Calculated properties

Within PET-OMAD-S+D3(BJ) (machine-learned potential), NaCl-type sodium bromide (at 1.5 gigapascals) is found to have a cell volume per atom of 23.3 Å³/atom. In experiments on NaBr (Fm-3m) at ambient pressure, the volume is 26.64 Å³/atom (diffraction).
Within HSE06@PBE, Br2 Ca1 I1 K1 (Pmma) is found to have a calculated E$_{gap}$ of 4.21 eV.
Within LAK, the hafnium zirconium selenide HfZr$_3$Se$_8$ (Amm2) is found to have a harmonic average of the effective mass of holes over crystal directions of 0.347 mₑ.
Cs3ScCl6 (Fm-3m) was studied in BLYP, where its cell volume per atom equals 38.6 Å³/atom. As measured, it has a volume of 34.44 Å³/atom (293 K, diffraction).
Within PBEsol, Ge1 Sb2 Se4 (R$\bar{3}$m) (-0.75% (0001) biaxial strain) is found to have an E$_{strain}$ of 0.065 meV per atom and a mean biaxial stress (tension positive) of -0.094 GPa.
MoWRu4Co2 (P-6m2) (+1% biaxial strain in the (0001) plane) was studied in PBE, where its DOS near E$_F$ (about ±0.2 eV) equals 1.144 states/eV per atom, its near-E$_F$ spin polarization equals -2.19 %, its largest atomic spin magnetic moment equals 1.375 μB, its E$_{strain}$ equals 3.857 meV per atom and its mean biaxial stress (tension positive) equals 4.639 GPa.
rhodium metal (Fm$\bar{3}$m) was studied in PBE, where its cell volume per atom equals 14.1 Å³/atom. As measured, Rh (Fm-3m) has a volume of 13.75 Å³/atom (diffraction).
Hf3Ge3N8 (R3) was studied in PET-OMat-S (machine-learned potential) (remark: doubtful: the cell is unstable against strain in DFT), where its elastic constant C$_{44}$ equals 43.19 GPa, its polycrystalline Poisson's ratio ν (Hill average) equals 0.412, its polycrystalline longitudinal elastic wave velocity v$_l$ equals 4.962 km/s, its transverse sound velocity v$_t$ of the polycrystalline aggregate equals 1.920 km/s and its Θ$_D$ (elastic) equals 271.2 K.
Within LDA, the tantalum ruthenium nickel silicide Ta$_2$RuNiSi$_2$ (R$\bar{3}$m) is found to have a cell volume per atom of 15.9 Å³/atom.
rock-salt cesium bromide was studied in PBEsol, where its mass per unit volume equals 3.789 g/cm^3, its avg. NN distance r$_{NN}$ equals 3.599 Å, its length of lattice vector a equals 7.199 Å and its shortest interatomic distance involving Cs equals 3.599 Å. Experimentally, it has a = 7.23 Å (β, rock-salt). Experimentally, CsBr (Pm-3m) has a density of 4.433 g/cm³ (single crystal, 300 K).
B2 Ga3 N5 (I$\bar{4}$m2) (sheared by +4.5% between the [001] and [110] axes) was studied in SevenNet-l3i5 (machine-learned potential), where its E$_{strain}$ equals 8.770 meV per atom and its tangential stress equals 6.800 GPa.
Within PET-OMat-S (machine-learned potential), the molybdenum nickel silicide MoNiSi$_2$ (Pmn2$_1$) is found to have a ΔE$_f$ of -0.30 eV atom⁻¹.
copper indium oxide (P6$_3$/mmc) was studied in LDA, where its length of lattice vector a equals 3.263 Å, its unit-cell parameter c equals 11.40 Å, its mass per unit volume equals 6.644 g/cm^3 and its avg. NN distance r$_{NN}$ equals 1.890 Å.
RuRh (Cmmm) was studied in PBEsol, where its calculated E$_{gap}$ equals 0.00 eV.
HfV3 (Pmmm) (on the lattice of HfTi3) was studied in PBE, where its DOS near E$_F$ (about ±0.2 eV) equals 1.819 states/eV per atom and its mean Fermi velocity ⟨v$_F$⟩ equals 1.834 10⁵ m/s.
NbZr2O6 (I4/mmm) (+3.6% biaxial strain in the (110) plane) was studied in LAK, where its DOS near E$_F$ (about ±0.2 eV) equals 0.561 states/eV per atom.
the niobium titanium vanadium oxide Nb$_2$TiVO$_8$ (Cm) (-0.8% (001) biaxial strain) was studied in HSE06, where its magnetic moment equals 0.17 μB/atom.
Within MACE-MPA-0 (machine-learned potential), Mg1 S2 Te1 Zn2 (Imm2) is found to have a cell volume per atom of 24.3 Å³/atom.
Al4 As6 Ga3 P1 (Cm) was studied in AM05, where its harmonic average of the effective mass of holes over crystal directions equals 0.177 mₑ.
Within HSEsol, the molybdenum tungsten sulfide Mo$_3$WS$_8$ (Imm2) is found to have a calculated lowest direct band-gap energy E$_{dir}$ of 2.100 eV.
the tungsten rhenium sulfide WReS$_4$ (P$\bar{6}$m2) was studied in LDA, where its magnetic moment equals 0.00 μB/atom.
Within SevenNet-l3i5 (machine-learned potential), hafnium germanate (P$\bar{4}$m2) is found to have a cell volume per atom of 10.8 Å³/atom. When HfGeO4 (I41/a) is measured, the volume is 10.34 Å³/atom (diffraction).
Within r2SCAN, Al1 B1 N2 (P$\bar{6}$m2) (at 6 gigapascals) is found to have an effective mass of electrons of 0.57 mₑ.
Ge1 O4 Sn1 (P321) (at 1 gigapascals) was studied in PBEsol, where its cell volume per atom equals 19.8 Å³/atom.
Cu2O (Pn-3m) was studied in rigid-ion Morse (force field), where its lowest ω$_{opt}$(Γ) (< 0 if imaginary) equals -32.34 cm^-1.
Within LDA, Ga1 In1 Se1 Te1 (P$\bar{6}$m2) (remark: doubtful: it includes the strain energy of another functional's geometry) is found to have a ΔE$_f$ of -0.38 eV atom⁻¹.
A nanosheet of Ge1 S4 Sb2 (uniaxially strained in-plane by -1.2%, normal to a shortest lattice vector) was studied in r2SCAN+rVV10 (remark: doubtful), where its EA equals 4.80 eV.
Mg3Zn5SSe7 (Pm) (+1.5% biaxial strain in the (010) plane) was studied in PBE, where its harmonic average of the effective mass of holes over crystal directions equals 0.316 mₑ, its E$_{strain}$ equals 3.161 meV per atom and its mean biaxial stress (tension positive) equals 1.457 GPa.
α-gallium(III) nitride was studied in HSEsol, where its calculated E$_{gap}$ equals 3.18 eV. In the lab, it shows a band gap of 3.39 eV (2H, 300 K).
soda ash (P6$_3$/mmc) (+4.5% (0001) biaxial strain) was studied in r2SCAN, where its effective mass of electrons equals 0.60 mₑ.
the tantalum niobium carbide Ta$_6$NbC$_7$ (R$\bar{3}$m) (-1% (0001) biaxial strain) was studied in PBEsol, where its DOS near E$_F$ (about ±0.4 eV) equals 0.310 states/eV per atom, its E$_{strain}$ equals 4.624 meV per atom and its mean biaxial stress (tension positive) equals -6.771 GPa.
A sheet of TaPbSe2S2 was studied in PBEsol, where its DOS near E$_F$ (about ±0.2 eV) equals 0.424 states/eV per atom.